r²SCAN+rVV10 predicts that Ta5S2 in I4/mmm (no spin) has a ρ of 13.54 g/cm^3, an E_coh of 7.44 eV per atom and a total DOS at the Fermi energy of 0.40 per eV per atom.
HSE06 predicts that NaF2 in P-1 has a theoretical band gap of 4.35 eV.
r2SCAN gives barium cuprate (BaCuO2) in Cmcm a ρ of 5.97 g/cm^3, an energy above the convex hull of competing phases of -7 meV atom⁻¹ and an E_coh of 4.75 eV per atom.
DD-r²SCANH predicts that LiAlTiO4 in Imma has a theoretical band gap of 5.45 eV.
r2SCAN gives Ra2FeGeO6 in P2_1 an E_form of -2.25 eV per atom.
r2SCAN predicts that TiV2O3 in P4/mmm has a ρ of 5.27 g/cm^3, an energy above the convex hull of competing phases of 111 meV atom⁻¹, an E_coh of 6.14 eV per atom and a total DOS at the Fermi energy of 0.18 per eV per atom.
r2SCAN predicts that Cu8(AsPO7)(P2O7)3 in P1 has an atomic volume of 11.4 Å³ per atom.
r²SCAN+U gives PbFeF7 in P2_1 a magnetic moment per atom of 0.00 μB per atom.
PBE predicts that Ta4BeSi in P4/nbm has an atomic volume of 15.6 Å³ per atom.
PBE predicts that LuOs2Si2 in I4/mmm has an atomic volume of 16.5 Å³ per atom.
r2SCAN gives TcAsP3 in P-1 an E_form of -0.40 eV per atom.
r2SCAN gives Er7Au2Po2 in Imm2 (element: F) (remark: 4f levels left out) an average binding energy of interstitial F of 5.48 eV, a volume increase of the F-filled structure relative to the unfilled host of 4.7 %, an inserted F per f.u. of 2, an energy above competing phases after full F insertion of 93 meV atom⁻¹ and a mean binding energy of the F atoms taken up on filling of 5.48 eV.
PBE gives LaIrBe in P4/nmm an E_form of -0.51 eV per atom.
r2SCAN gives Li4NpO5 in I4/m a ρ of 5.86 g/cm^3, an energy above the convex hull of competing phases of -32 meV atom⁻¹ and an E_coh of 5.11 eV per atom.
As measured, CrSbSe3 (Pnma) has a net moment of 0.6 μB/atom (at 1.8 K, by magnetometry, on a polycrystal). r2SCAN predicts that chromium antimony triselenide (CrSbSe3) in Pnma has a magnetic moment per atom of 0.60 μB per atom.
r²SCAN+rVV10 gives Nb4SiTe4 in P4/mcc a magnetic moment per atom of 0.00 μB per atom.
r2SCAN predicts that KNaMn4P4 in P4/mmm has a ρ of 3.54 g/cm^3, an energy above the convex hull of competing phases of 5 meV atom⁻¹, an E_coh of 3.50 eV per atom and a total DOS at the Fermi energy of 0.20 per eV per atom.
r²SCAN+rVV10 gives Rb2Cu2TiS4 in P4_2/mcm a ρ of 3.88 g/cm^3, an energy above the convex hull of competing phases of -84 meV atom⁻¹ and an E_coh of 4.26 eV per atom.
HSE06 gives Rb2CuInCl6 in Fm-3m a theoretical band gap of 1.25 eV.
PBEsol+U+V (U and V by linear response) predicts that VReCl6 in P-31m (element: Re) has a maximum local magnetic moment (PBEsol+U+V) of 2.38 Bohr magnetons.
r2SCAN gives Y2PtSi2 in P6_3/mmc an atomic volume of 21.2 Å³ per atom.
r²SCAN+U predicts that Mn5H2F8 in Pbcn has a largest altermagnetic band splitting of 0.02 eV, a mean altermagnetic band splitting of 0.000 eV and a stabilization energy of the best altermagnetic state over the best non-altermagnetic state of 2.1 meV per magnetic atom.
r2SCAN predicts that Mn2Ni4GaSi in R-3m has a ρ of 7.88 g/cm^3, an energy above the convex hull of competing phases of 36 meV atom⁻¹, an E_coh of 4.48 eV per atom and a total DOS at the Fermi energy of 0.55 per eV per atom.
HSE06 gives Au2ICl in I41md a theoretical min. direct gap of 2.68 eV.
r²SCAN+rVV10 predicts that KCrBr3 in Cc has a ρ of 3.86 g/cm^3, an energy above the convex hull of competing phases of 12 meV atom⁻¹ and an E_coh of 3.20 eV per atom.
PBE gives KLi2BSe3 in P2_1/m a G-modulus of 5 GPa and a Young's modulus E of 13 GPa.
r2SCAN predicts that RbCd3RhO5 in R3m (no spin) has an E_form of -1.13 eV per atom.
r²SCAN+D4 predicts that Au3IrI6 in R-3 has a ρ of 7.94 g/cm^3 and an energy above the convex hull of competing phases of 25 meV atom⁻¹.
HSE06 gives Tl2Cu2ZrS4 in P4_2/mcm a theoretical band gap of 1.97 eV.
HSE06 gives K2AgAuS2 in Pmma a theoretical min. direct gap of 3.06 eV.
a study of an altermagnet's splitting in HSE06 (with r²SCAN+U's k-mesh correction) gives iron(III) oxyhydroxide (FeO(OH)) in I4_1md a mean AM spin splitting at the HSE06 level of 0.077 eV.
PBE predicts that Gd2Pt17 in R-3m has a maximum local magnetic moment of 6.92 Bohr magnetons, a saturation magnetisation μ_0M_s of 0.47 T, an unsigned degree of spin polarisation at EF of 0.0 % and a lowest energy among non-FM spin configurations, referenced to FM of 0.0 meV per magnetic atom.